compound; space group; theory; result; observed
Hf2Mn3Al; P63/mmc; DFT-r2SCAN; "absorption of a small sphere in water (400 to 700 nm) 15 μm²/μm³; absorption of a small sphere in water (700 to 1350 nm) 4.4 μm²/μm³"; -
Ca1 Cd1 O7 P2; No. 2; DFT-r2SCAN; mean electron mass 0.53 m_e; -
Mn1 Pt1 Zn1; No. 189; DFT-r2SCAN; volume 14.8 Å³/atom; -
Li2CdI4; I-4; DFT-HSE06; theoretical band gap 3.96 eV; -
K6RaBr8; Fm-3m; r²SCAN+rVV10; mean electron mass 0.39 m_e; -
B2 Ba1 O6 Y1; No. 15; DFT-r2SCAN; "electrons per atom (filled shells, Ba 5p) 5.9; band centre from the Fermi level (filled shells, Ba 5p) -10.21 eV; electrons per atom (filled shells, Y 4d) 1.1; band centre from the Fermi level (filled shells, Y 4d) -3.16 eV; electrons per atom (filled shells, B 2p) 1.0; band centre from the Fermi level (filled shells, B 2p) -4.01 eV"; -
Fe1 Pd3; No. 166; DFT-r2SCAN; "resistivity times mean free path along worst axis 13.4 ×10⁻¹⁶ Ω m²; spin polarisation of current 18 %"; -
Al4 Pd5 Zn1; No. 123; DFT-r2SCAN; "interband ε2 (0.5 eV) 42; interband ε2 (0.75 eV) 23; interband ε2 (1 eV) 7.3; interband ε2 (1.25 eV) 3.5; interband ε2 (1.5 eV) 2.1; interband ε2 (2 eV) 1.8"; -
Mg2Pd5Pt; Pbam; DFT-r2SCAN; "permittivity at 633 nm (ε1) -6.2; permittivity at 633 nm (ε2) 17"; -
F12 K6 Ti1; No. 148; DFT-r2SCAN; theoretical whole band gap of the insulating spin 4.97 eV; -
Cd1 Np1 O8 Pa2; No. 119; DFT-HSE06; theoretical band gap 3.34 eV; -
Ni8 Sc3 Ti1; No. 160; DFT-r2SCAN; "elastic constant (C11) 280 GPa; elastic constant (C12) 114 GPa; elastic constant (C13) 103 GPa; elastic constant (C33) 289 GPa; elastic constant (C44) 71.3 GPa; elastic constant (C14) -15.6 GPa"; -
Ba2 O6 Pu1 Sr1; No. 14; r²SCAN+U; "field gradient Vzz (Ba) -7.99 ×10²¹ V/m²; field gradient's asymmetry (Ba) 0.10; quadrupole coupling size (Ba) 45.6 MHz; highest NQR line (Ba) 22.8 MHz; field gradient Vzz (Sr) 1.56 ×10²¹ V/m²; field gradient's asymmetry (Sr) 0.41"; -
Ra4Pd; P2/m; r²SCAN+rVV10; energy of formation -0.23 eV/atom; -
tetragonal bismuth cobaltite; No. 99; r²SCAN+U; "elastic constant (C11) 183 GPa; elastic constant (C12) 96.2 GPa; elastic constant (C13) 48.8 GPa; elastic constant (C33) 102 GPa; elastic constant (C44) 21.3 GPa; elastic constant (C66) 92.8 GPa"; -
Cu1 F6 Mo1; No. 139; r²SCAN+U; "electron mass (in the ab plane) 2.8 m_e; electron mass (along c) 0.80 m_e"; -
Ag1 Ca4 Pt3; No. 166; DFT-r2SCAN; energy of formation -0.80 eV/atom; -
As1 Cl6 K2 Tl1; No. 146; r²SCAN+rVV10; "hole mass (in the ab plane) 0.36 m_e; hole mass (along c) 0.43 m_e"; -
C6H22N4OS3Sn; No. 2; r²SCAN+rVV10; bulk modulus 19 GPa; -
Pt1 S1 Te2 Y4; No. 10; r²SCAN+rVV10; "field gradient Vzz (S) -1.07 ×10²¹ V/m²; field gradient's asymmetry (S) 0.06; quadrupole coupling size (S) 1.80 MHz; highest NQR line (S) 0.899 MHz"; -
Cu3 Mn1 S4; No. 215; DFT-r2SCAN; "quadrupole coupling size (Mn) 0.761 MHz; highest NQR line (Mn) 0.228 MHz; field gradient Vzz (S) 3.41 ×10²¹ V/m²; field gradient's asymmetry (S) 0.01; quadrupole coupling size (S) 5.73 MHz; highest NQR line (S) 2.86 MHz"; -
Ag3 O12 P3 Tl2; No. 15; DFT-r2SCAN; volume 12.8 Å³/atom; volume = 13.16 Å³/atom (293 K, diffraction)
Ca1 O8 P2 Zr1; No. 62; r²SCAN+SOC; r2SCAN gap with the coupling 5.09 eV; -
Ba3 Mo1 O6; No. 12; DFT-r2SCAN; "elastic constant (C44) 36.3 GPa; elastic constant (C55) 44.1 GPa; elastic constant (C66) 7.8 GPa; elastic constant (C15) 7.8 GPa; elastic constant (C25) -10.6 GPa; elastic constant (C35) -19.6 GPa"; -
Al3 Rh1 Y2; No. 194; DFT-r2SCAN; "plasma frequency 2.53 eV; rms Fermi velocity 2.99 ×10⁵ m/s; resistivity times mean free path 25.9 ×10⁻¹⁶ Ω m²; lowest plasma frequency 2.17 eV; highest plasma frequency 3.14 eV; resistivity times mean free path along best axis 18.4 ×10⁻¹⁶ Ω m²"; -
Bi2PaMoO8; Cmmm; DFT-r2SCAN; "electrons per atom (filled shells, Bi 6s) 1.8; band centre from the valence band top (filled shells, Bi 6s) -9.23 eV; electrons per atom (filled shells, Bi 6p) 1.2; band centre from the valence band top (filled shells, Bi 6p) -5.27 eV; electrons per atom (filled shells, Pa 6d) 1.5; band centre from the valence band top (filled shells, Pa 6d) -4.89 eV"; -
Bi1 Br6 Cd1 K1; No. 163; r²SCAN+rVV10; "nearest neighbours (Cd–Br) 2.78 Å; nearest neighbours (Bi–Br) 2.87 Å; nearest neighbours (K–Br) 3.23 Å"; -
Ir3 Mg2 Pd1 Sn4; No. 115; DFT-r2SCAN; energy of formation -0.19 eV/atom; -
Ni5 Sb1 Te2; No. 139; r²SCAN+rVV10; energy of formation -0.19 eV/atom; -
Ag3 Ba4 Zn1; No. 25; DFT-r2SCAN; "unscreened plasma energy of free electrons 3.05 eV; least unscreened plasma energy over polarisations 2.16 eV; lowest plasmon 7.53 eV; plasmonic quality −ε1/ε2 at 633 nm 0.88; sunlight absorbed by an opaque piece 39 %; daylight through a 10 nm film 50 %"; -
H8 N4 Rb1 Y1; No. 15; DFT-r2SCAN; energy of formation -0.62 eV/atom; -
Er2 Fe12 P7; No. 6; DFT-r2SCAN; "plasma frequency 1.29 eV; rms Fermi velocity 1.29 ×10⁵ m/s; resistivity times mean free path 41.7 ×10⁻¹⁶ Ω m²; lowest plasma frequency 1.10 eV; highest plasma frequency 1.38 eV; resistivity times mean free path along best axis 36.0 ×10⁻¹⁶ Ω m²"; -